DFT results

When Fe (Im-3m) is measured, the volume is 11.70 Å³/atom (8 K, diffraction). We ran DFT-r2SCAN on bcc Fe [Im-3m] and found that its volume is 11.8 Å³ per atom.
We ran DFT-PBEsol on CdZnNb<sub>2</sub>S<sub>7</sub> (cadmium zinc niobium sulfide) [C2] and found that its volume is 23.2 Å³ per atom.
When LaYCuS<sub>4</sub> (lanthanum yttrium copper sulfide) [I4mm] (at a pressure of 15 GPa) is calculated with DFT-PBEsol, the volume is 17.4 Å³ per atom.
When LaSc<sub>3</sub>N<sub>4</sub> (lanthanum scandium nitride) [Cmmm] (ordered Cmmm structure) is calculated with PET-OMAD-S (machine-learned potential), the volume is 12.9 Å³ per atom.
As measured, La2CoO4 (Cmce) has a volume of 13.50 Å³/atom (diffraction). We ran DFT-PBEsol on La<sub>2</sub>CoO<sub>4</sub> (lanthanum cobalt oxide) [I4/mmm] and found that its volume is 12.8 Å³ per atom.
Experiment gives unstrained SiO2 (P6222) a volume of 13.23 Å³/atom (diffraction). We ran DFT-PBE on SiO<sub>2</sub> [P6<sub>2</sub>22] (under biaxial strain of +2.4% in the (0001) plane) and found that its volume is 14.3 Å³ per atom.
When In<sub>4</sub>AlSbAs<sub>4</sub> [Cm] is calculated with DFT-PBEsol, the volume is 28.3 Å³ per atom.
We ran DFT-r2SCAN on WTi<sub>3</sub>Si<sub>3</sub>Ge [Pm] (under biaxial strain of +2.4% in the (001) plane) and found that its volume is 15.4 Å³ per atom.